DFT results

DFT (LDA) run on Ge₂S₂Sb₂Se₂Te [Cm, monoclinic] (remark: doubtful) finished: calculated VBM–CBM gap = 0.00 eV
DFT-r2SCAN run on cubic inverse perovskite Ba₃NSb (remark: doubtful: the gap is so narrow that the bands may be crossed or inverted) finished: calculated VBM–CBM gap = 0.11 eV
PW91 run on fcc In(001) surface, 12.0 Å film finished: calculated VBM–CBM gap = 0.00 eV; vs observed: bulk In (I4/mmm): band gap = 0 eV (a metal, no gap)
WC run on carobbiite (FK), (001) surface plane, 5.4 Å film (remark: doubtful: the pseudopotential, basis or grid may have caused an error) finished: calculated VBM–CBM gap = 5.36 eV; vs observed: bulk FK (Fm-3m): band gap = 10.5 eV
PBEsol+D3(BJ) run on MgO₂Pb(100) surface [P4/nmm, tetragonal], 9.6 Å film finished: calculated VBM–CBM gap = 1.49 eV
DFT-PBEsol run on Bi₃O₂S₄Sb, atomically thin sheet finished: calculated VBM–CBM gap = 1.74 eV
DFT-PBEsol run on GeMoSi₃W(010) surface [Amm2, orthorhombic], 6.8 Å film finished: calculated VBM–CBM gap = 0.00 eV
HSE06@PBE run on cubic CaF₂ finished: calculated VBM–CBM gap = 9.40 eV; vs observed: band gap = 12.0 eV (approximate value)
DFT-r2SCAN run on GaLaTe₃ [P3m1, trigonal], atomically thin sheet, 1 layer finished: calculated VBM–CBM gap = 0.00 eV
DFT-r2SCAN run on Cd₃S₂Se₃TeZn₃ [P31m, trigonal] finished: calculated VBM–CBM gap = 1.44 eV
HSE06@PBE run on α-GeSe [Pnma, orthorhombic], atomically thin sheet, 4 layers finished: calculated VBM–CBM gap = 1.30 eV; vs observed: GeSe (Pnma): band gap = 1.26 eV (nanostructure, 4 layers, diffuse reflectance)
DFT-HSE06 run on CdTe(110) surface, 7.0 Å film finished: calculated VBM–CBM gap = 2.23 eV; vs observed: bulk CdTe (zinc blende, F-43m): band gap = 1.5 eV